Within rVV10, Sn7Si5 in P3m1 (+2.4% uniaxial strain along [11-20]) is found to have a calculated band gap of 0.00 eV.

HfPtS₂Se₂ in P2/m, #10 was studied in HSE06, where its calculated band gap equals 1.07 eV.

PbZnGeSe₄ in I4̄, #82 (on the lattice of PbZnSiSe4) was studied in r2SCAN, where its average electron effective mass equals 0.69 m_0.

Y₂ScAlO₆ in R3̄, #148 was studied in PBEsol, where its bulk modulus B equals 155 GPa.

Co₂Rh in I4/mcm, #140 was studied in WC, where its net magnetic moment μ equals 1.34 μB/atom.

Within LAK, ScZnTlC₂ in P4̄m2, #115 (at 10 GPa) (remark: doubtful) is found to have a density of states within about 0.2 eV of the Fermi energy of 0.061 states/eV per atom.

HfZrTiN₃ in C2/c, #15 was studied in MACE-MPA-0 (machine-learned potential), where its bulk modulus B equals 260 GPa.

Within PET-MAD-S 1.6 (machine-learned potential), ordered Hf₀.₇₅Zr₀.₂₅O₂ in P4̄2m, #111 is found to have a cell volume per atom of 11.2 Å³/atom.

Within MACE-MPA-0 (machine-learned potential), Fe₅Co₃Pt₂ in P4/mmm, #123 is found to have a VRH shear modulus G of 83.68 GPa, a Young's modulus E in the Hill approximation of 220.4 GPa, a c11 of 299.5 GPa, a c12 of 116.5 GPa, a c13 of 179.8 GPa and a c33 of 256.0 GPa.

Ba₃N in P6₃/mcm, #193 was studied in PBEsol (remark: doubtful), where its length of lattice vector c equals 6.895 Å and its mean NN distance equals 2.678 Å. Measurements on it find a = 7.642, c = 7.05 Å (experimental cell).

Within PBEsol, anatase-type SnO2 in I41/amd (+2.4% biaxial strain in the (001) plane, other dimensions held) is found to have a minimum optical phonon frequency ω_min at the Γ point (imaginary modes negative) of 135.1 cm-1, a relative permittivity εr (electronic contribution, averaged over directions) of 4.444 and a mean long-wavelength refractive index of 2.108. Measurements on unstrained SnO2 (cassiterite, P42/mnm) find a refractive index of 2.045 (single crystal, at 589 nm, mean of principal indices). Measurements on unstrained SnO2 (rutile, P42/mnm) find an electronic permittivity of 4.

1T-VTe2 in P-3m1 was studied in HSE06, where its maximum site-projected spin moment equals 1.794 μB.

Within PET-MAD-S 1.6 (machine-learned potential), HfSi₂O₆ in C2, #5 is found to have a cell volume per atom of 15.1 Å³/atom.

Within PET-OMat-S (machine-learned potential), AlBi₂FeO₆ in R3, #146 is found to have a minimum optical phonon frequency ω_min at the Γ point (imaginary modes negative) of 82.32 cm-1.

Within AM05, tantalum phosphide (TaP) in P6̄m2, #187 is found to have a density of states within about 0.2 eV of the Fermi energy of 0.152 states/eV per atom and an average band velocity magnitude at EF of 4.088 10⁵ m/s.

Within PBE+D3, In5GaP6 in P3m1 is found to have a directionally averaged hole effective mass (harmonic mean) of 0.120 m_0.

ordered Cd₀.₅Zn₀.₅GeO₃ in R3, #146 was studied in HSE06@PBE, where its calculated band gap equals 3.66 eV.

ordered Ba₀.₅Sr₀.₅TiO₃ in P4mm, #99 was studied in r2SCAN, where its average electron effective mass equals 0.68 m_0.

Within PBE, ordered PbTi₀.₅Zr₀.₅O₃ in Pmm2, #25 is found to have a density of 7.480 g/cm3, a mean NN distance of 2.039 Å, a unit cell dimension a of 4.022 Å, a lattice parameter b of 7.965 Å, a length of lattice vector c of 4.500 Å and a ⟨dNN⟩ (Zr site, 6-fold coordination) of 2.147 Å.

Within PBEsol, AlBN₂ in Cm, #8 is found to have an εs of 9.6.

cubic double perovskite BYNO (+2% biaxial strain in the (111) plane, other dimensions held) was studied in rev-vdW-DF2 (remark: doubtful: the result may have an error that comes from the set-up or the analysis), where its directionally averaged hole effective mass (harmonic mean) equals 1.442 m_0.

silicon carbide (SiC) in P6̄m2, #187 (+2.4% biaxial strain in the (0001) plane) was studied in GFN1-xTB (tight binding) (remark: doubtful), where its average electron effective mass equals 0.37 m_0. As measured, unstrained SiC (phase not stated) has an electron mass of 0.6 m_e.

Within PBE+D3(BJ), Cd2HgZnS4 in P3m1 (-1.6% biaxial strain in the (0001) plane) is found to have an average electron effective mass of 0.09 m_0.

ordered Sn₀.₅Si₀.₅C in P3m1, #156 (P3m1 order with 12% unlike pairs) was studied in PET-OMat-S (machine-learned potential), where its cell volume per atom equals 13.4 Å³/atom.

Within PBE, MnCuInAl in P4mm, #99 is found to have a formation energy of -0.02 eV/atom.

Bi₂Fe₂Ni₂O₉ in P2₁/c, #14 was studied in r2SCAN, where its maximum site-projected spin moment equals 4.040 μB.

Within PW91, Zr₄WC₅ in R3̄m, #166 is found to have a calculated band gap of 0.00 eV.

Within MEAM (force field), CoFe in C2/c is found to have an E − E(P21/m ordering) of 6.044 meV per atom.

Within MACE-MPA-0 (machine-learned potential), Ti₂MoNiSi₄ in Pm, #6 (+4.5% shear strain between [010] and [001]) is found to have a strain energy of 12.08 meV per atom and a shearing stress of 6.110 GPa.

AlNO4 in P3121 (+1.5% shear strain between [0001] and [1-100]) was studied in PBEsol, where its strain energy equals 0.277 meV per atom and its shearing stress equals 0.608 GPa.

Within PBE, Au₂Si in P6₃/mmc, #194 is found to have a density of states within about 0.2 eV of the Fermi energy of 0.283 states/eV per atom.

Within r2SCAN, Mg2SnGeO6 in R3 is found to have an average electron effective mass of 0.34 m_0.